Computed values

Calculations on ordered Ba₀.₅Sr₀.₅O₂ (space group C2/m, monoclinic) with HSE06 yield a computed E_gap of 4.7 eV.

With r2SCAN, we obtain for LaPdSn₃ (space group Cmmm, orthorhombic) a computed E_gap of 0.0 eV.

With HSE06, we obtain for ZnBeSi2N4 (space group Pc) a computed E_gap of 6.0 eV.

Calculations on Y6TeO12 (space group R-3) with HSE06 yield a computed E_gap of 4.8 eV.

Calculations on Ruddlesden–Popper Ba₃Sn₂O₇ with r2SCANh yield a computed E_gap of 3.5 eV.

Calculations on AgAlSeS (space group I2₁2₁2₁, orthorhombic) with HSE06 yield a computed E_gap of 2.7 eV.

Calculations on ZnGeTeO₆ (space group P312, trigonal) with DD-RSH-CAM with spin-orbit coupling yield a computed E_gap of 5.5 eV.

Calculations on LuInO3 (space group R-3) with an optimally tuned hybrid with spin-orbit coupling yield a computed E_gap of 5.1 eV.

Calculations on Li2CdGeS4 (space group Pmn21) with HSE06 yield a computed E_gap of 3.5 eV. Experimentally, it has a band gap of 3.1 eV (powder, diffuse reflectance).

With PBE0, we obtain for Ruddlesden–Popper Sr₃Ti₂O₇ a computed E_gap of 4.2 eV. When Sr3Ti2O7 (I4/mmm) is measured, the band gap is 3.2 eV (layered perovskite).

Calculations on LaAuO₃ (space group P2₁/c, monoclinic) with HSE06 yield a computed E_gap of 3.5 eV.

Calculations on Ba7SrTi8O24 (space group I4mm) with HSE06 yield a computed E_gap of 3.4 eV.

Calculations on ScSbTe (space group Pnma) with HSEsol yield a computed E_gap of 0.2 eV.

Calculations on BeZnSn2As4 (space group I-42m) with HSE06 yield a computed E_gap of 0.8 eV.

With r2SCANh, we obtain for LiBeAs (space group P4/nmm, tetragonal) a computed E_gap of 1.8 eV.

Calculations on MgCdZn₂O₄ (space group I-42m, tetragonal) with HSE06 yield a computed E_gap of 2.5 eV.

With HSE06, we obtain for Ba₂AgScO₄ (space group P4/mmm, tetragonal) a computed E_gap of 3.2 eV.

Calculations on Mg₂Zr₃O₈ (space group P6₃mc, hexagonal) with r2SCANh yield a computed E_gap of 5.5 eV.

Calculations on Mg₁₆TiAl₁₂ (space group I-43m, cubic) (spin polarization neglected) with r2SCAN yield a computed E_gap of 0.0 eV.

With HSE06, we obtain for SrCuTeF (space group P4/nmm) a computed E_gap of 2.6 eV.

With HSE06, we obtain for Ag₄Bi₂O₅ (space group Pnna, orthorhombic) a computed E_gap of 2.8 eV.

With an optimally tuned hybrid with spin-orbit coupling, we obtain for ordered MgTe₀.₈S₀.₂ (space group I-4m2, tetragonal) a computed E_gap of 3.7 eV.

Calculations on mercury(I) tungstate (space group C2/c, monoclinic) with HSE06 yield a computed E_gap of 3.0 eV.

With r2SCAN, we obtain for ZrGe2O6 (space group P42/mnm) a computed E_gap of 3.2 eV.